DFT results

Calculations on NiCoCu<sub>10</sub> in I4/mmm, #139 with PBEsol yield an average volume per atom of 11.2 Å3/atom.
Calculations on Au3PSSe3 in Cm with PET-OMat-S (machine-learned potential) yield an average volume per atom of 25.1 Å3/atom.
Measurements on unstrained BaCO3 (Pnma) find a volume of 15.19 Å³/atom (diffraction). With MACE-MPA-0+D3(BJ) (machine-learned potential), we obtain for BaCO<sub>3</sub> in R3m, #160 (biaxially strained by -0.5% in the (0001) plane) an average volume per atom of 15.5 Å3/atom.
In experiments on unstrained Ga2Se2Te (I41md), the volume is 28.26 Å³/atom (diffraction). Calculations on Ga<sub>2</sub>Se<sub>2</sub>Te in I4<sub>1</sub>md, #109 (uniaxial strain ∥ [001]: +0.5%) with r2SCAN+SOC yield an average volume per atom of 29.3 Å3/atom.
With PBEsol, we obtain for Zn<sub>4</sub>AuIr<sub>2</sub> in Cmmm, #65 an average volume per atom of 15.1 Å3/atom.
Measurements on TaTe2 (C2/m) find a volume of 26.32 Å³/atom (diffraction). Calculations on 2H-TaTe<sub>2</sub> in P6<sub>3</sub>/mmc, #194 with rVV10 yield an average volume per atom of 27.9 Å3/atom.
With PET-MAD-S 1.6+D3(BJ) (machine-learned potential), we obtain for LiCa2NTe in P4/mmm an average volume per atom of 19.8 Å3/atom.
With PBEsol, we obtain for Cr2InGaO6 in Pm (remark: doubtful: the cells may differ in a second way, such as a distortion that only some of them made, so their differences needn't come from the stated change) an average volume per atom of 10.7 Å3/atom.
With LDA, we obtain for CuHgAs in P63mc an average volume per atom of 20.5 Å3/atom.
With MACE-MPA-0 (machine-learned potential), we obtain for Au<sub>3</sub>ScLuLa in I4/mmm, #139 an average volume per atom of 22.7 Å3/atom.
With PET-OMat-S (machine-learned potential), we obtain for Ga<sub>3</sub>In<sub>2</sub>BAs<sub>6</sub> in Pmm2, #25 an average volume per atom of 23.7 Å3/atom.
Calculations on InLi<sub>2</sub>RbBr<sub>5</sub>Cl in P1, #1 (at 4 gigapascals) with PBEsol yield an average volume per atom of 25.8 Å3/atom.